Computed values

We ran DFT-PBEsol on Ga<sub>2</sub>AlAs<sub>3</sub> [I-4m2] and found that its m<sub>e</sub>* is 0.05 m_0.

We ran DFT-PBE on A15 Nb<sub>3</sub>Ir and found that its density of states within about 0.2 eV of the Fermi energy is 0.684 states/eV per atom.

When ZrC [F-43m] (on the lattice of SnC) is calculated with MS2, the computed direct gap E<sub>g</sub>,dir is 0.625 eV.

When CdAlGaS<sub>4</sub> [P2] (+2% axial strain along [100] at fixed cross-section) is calculated with HSE06@PBE, the computed direct gap E<sub>g</sub>,dir is 3.313 eV.

We ran DFT-PBE on a sheet of SnZrF6 (-1% biaxial strain in its plane) and found that its valence band maximum below the vacuum level is 6.92 eV.

Experiment gives Cs2O (R-3m) a volume of 33.10 Å³/atom (diffraction). We ran SevenNet-l3i5+D3(BJ) (machine-learned potential) on Cs<sub>2</sub>O [Pnnm] (remark: doubtful: it relaxed to a cell whose proportions differ from the given one's by over 8%) and found that its volume per atom is 32.9 Å³ per atom.

When ScHg2Se3F [P-6m2] is calculated with DFT-PBEsol, the density of states within about 0.2 eV of the Fermi energy is 0.133 states/eV per atom.

When LuTiO3Cl [C2/m] (+1.6% biaxial strain in the (010) plane, other dimensions held) is calculated with DFT-PBE, the average nearest-neighbor distance is 2.092 Å, the shortest bond length from Lu to its first coordination sphere is 2.143 Å and the first-shell Lu bond distance (max.) is 2.435 Å.

Experiment gives ZrN (Fm-3m) a volume of 11.99 Å³/atom (diffraction). When rock-salt ZrN is calculated with LAK, the volume per atom is 12.4 Å³ per atom.

We ran PBE+D3(BJ) on ZnCl<sub>2</sub> [Ibam] and found that its m<sub>e</sub>* is 0.45 m_0.

When BaEuV<sub>2</sub>O<sub>6</sub> [P4/mmm] is calculated with PET-OMat-S (machine-learned potential), the bulk modulus K is 157 GPa.

In the lab, unstrained LiNbO3 (R3c) shows a volume of 10.62 Å³/atom (293 K, diffraction). When LiNbO3 [C2/m] (-0.8% uniaxial strain along [010]) is calculated with DFT-PBEsol, the volume per atom is 11.9 Å³ per atom.